Simulation summary

## α-ZrNCl [Pmmn], sheet, 1 layer
evGW0@PBEsol results
calculated direct band gap: 3.680 eV
expt.: bulk ZrNCl (R-3m): smallest direct gap 3.4 eV (at an unstated temperature, by optical absorption)

## FrMnBr3 [P63/mmc], (10-10) surface, 19.8 Å film
DFT (PBEsol) results
remark: not the ground state
calculated band gap E<sub>g</sub>: 0.94 eV

## Zr-Co-Ni-In compound ZrCoNiIn [F-43m, cubic]
hybrid DFT (HSE06) results
net spin moment: 0.50 μB/atom

## Zr-Ir compound Zr<sub>3</sub>Ir<sub>4</sub> [R-3, rhombohedral], Zn substitutional on Ir (ZnIr) (14-fold site), 1 out of 16
OFR2 results
remark: doubtful: it includes the strain energy of another functional's geometry
substitution energy E<sub>sub</sub>: 0.20 eV

## HfGeS [P4/nmm, tetragonal], Al substitutional on Ge (AlGe), 1 out of 8
MS1 results
remark: doubtful: it includes the strain energy of another functional's geometry
substitution energy E<sub>sub</sub>: 0.01 eV

## In3Ga5P5As3 [Pmm2]
hybrid DFT (HSE06) results
calculated max. energy gap near E<sub>F</sub>: 1.359 eV
calculated HOMO-LUMO energy gap ΔE<sub>HL</sub>: 1.359 eV

## magnesium zinc molybdenum oxide (MgZnMo<sub>2</sub>O<sub>8</sub>) [P2, monoclinic], Ta substitutional on Mo (TaMo) (site 1 of 2), 1 out of 4
DFT (PBEsol) results
total spin moment per cell: 0.999 μB
highest spin moment of any atom: 0.097 μB

## CaYPt2, (110) film, about 10 Å thick (on the ordered crystal's own axes), with Ba for the outermost Ca
DFT (r2SCAN) results
WF: 2.47 eV